Within WC, BaCaTi2O6 in P4/mmm (remark: doubtful: it includes the strain energy of another functional's geometry) is found to have an E_f of -3.20 eV per atom.
Within DFT-PBE, ordered Sc0.5Al0.5N in No. 166 (remark: without LO-TO splitting) is found to have a highest Γ-point phonon frequency of 668 cm⁻¹.
Within DFT-PBEsol, AuInCr4S8 in F-43m (spins alternating (001) planes) is found to have a theoretical density of 5.071 g/cc and a nearest-neighbor distance averaged over all atoms of 2.374 Å.
Within DFT (LDA), CdAl4As4S in No. 160 is found to have a hole effective mass mh* harmonically averaged over directions of 0.263 mₑ.
Within DFT-PBE, Ga5Al2P2As5 in R3m (+3% uniaxial strain along [1-100]) is found to have an average Poisson strain of -0.624 %.
Within rev-vdW-DF2, SnZn3S4 in P4/mmm is found to have an atomic volume of 18.8 Å³/atom.
Within r2SCAN+SOC, indium fluoride (InF3) in No. 221 (on the lattice of ScF3) is found to have a B0 of 136 GPa.
Within DFT-PBE, magnesium orthogermanate (Mg2GeO4) in No. 164 (+1.6% uniaxial strain along [11-20], other dimensions held) is found to have a hole effective mass mh* harmonically averaged over directions of 4.313 mₑ, an E_strained − E_unstrained of 1.154 meV/atom and a σ (uniaxial, tension positive) of 2.395 GPa.
Bi3SbTe6 in No. 160 (-2.4% biaxial strain in the (0001) plane, other dimensions held) was studied in r2SCAN+D4, where its calculated energy gap equals 0.30 eV.
Within DFT-PBEsol, ScYO3 in No. 155 is found to have an E_f of -3.59 eV per atom.
Li4TiS4 in No. 121 was studied in DFT-PBEsol, where its calculated energy gap equals 2.36 eV.
Within DFT-PBEsol, Ta2Be in I4/mcm is found to have a density of electronic states g(E) within roughly 0.2 eV on either side of the Fermi level of 0.698 states/eV per atom, an intraband plasma frequency ωp (isotropic average) of 4.368 eV, an in-plane Drude plasma frequency of 3.889 eV, a c-axis Drude plasma frequency of 5.196 eV, a direction-averaged resistivity scaling figure of merit (ρ0λ) of 10.40 10⁻¹⁶ Ω m² and an ab-plane ρ × λ of 13.42 10⁻¹⁶ Ω m².
PtNi3Ge4 in P4/mmm (at 10 GPa) was studied in DFT-PBE, where its density of electronic states g(E) within roughly 0.2 eV on either side of the Fermi level equals 0.462 states/eV per atom.
ordered WSe1.25Te0.75 in No. 8 (+2.4% biaxial strain in the (100) plane) was studied in r2SCAN+rVV10, where its calculated energy gap equals 0.74 eV.
Li3AlH6 in R-3 (+2% uniaxial strain along [0001]) was studied in PBE+D3(BJ), where its electron band mass equals 0.63 mₑ.
Within SevenNet-0 (machine-learned potential), HfVO4 in Pc (+0.75% biaxial strain in the (010) plane) is found to have an E_strained − E_unstrained of 0.849 meV/atom and a mean in-plane stress (negative in compression) of 1.688 GPa.
Within DFT-PBEsol, Fe2Co in No. 155 (-0.75% biaxial strain in the (0001) plane) (remark: doubtful) is found to have an E_strained − E_unstrained of 2.521 meV/atom.
C15 ScNi2 was studied in DFT (r2SCAN), where its density of electronic states g(E) within roughly 0.2 eV on either side of the Fermi level equals 0.708 states/eV per atom.
ZrMo2ReS8 in No. 156 (+2.4% biaxial strain in the (0001) plane, other dimensions held) was studied in PBE+D3(BJ), where its nearest-neighbor distance averaged over all atoms equals 2.455 Å, its shortest Mo nearest-neighbour distance equals 2.446 Å and its maximum distance from Mo to its first-shell neighbors equals 2.449 Å.
Ni3Fe in No. 166 (-2% uniaxial strain along [11-20]) was studied in DFT-PBEsol, where its net spin moment equals 1.05 μB per atom. In the lab, unstrained Fe0.25Ni0.75 (Pm-3m) shows a saturation moment per atom of 1.22 μB (single crystal, 300 K, atomically ordered, volume magnetization).
Within GFN1-xTB (tight binding), GaB7N4As4 in No. 25 is found to have a calculated energy gap of 0.00 eV.
rock-salt scandium nitride (-2.4% uniaxial strain along [110]) was studied in DFT (LDA), where its atomic volume equals 10.7 Å³/atom. Experimentally, unstrained ScN (Fm-3m) has a volume of 11.39 Å³/atom (diffraction).
ordered PtGe0.25Si0.75 in No. 31 was studied in DFT-PBEsol, where its maximum distance from Ge to its first-shell neighbors equals 2.904 Å.
Within DFT-PBE, WHfO4 in No. 13 is found to have a calculated energy gap of 0.00 eV.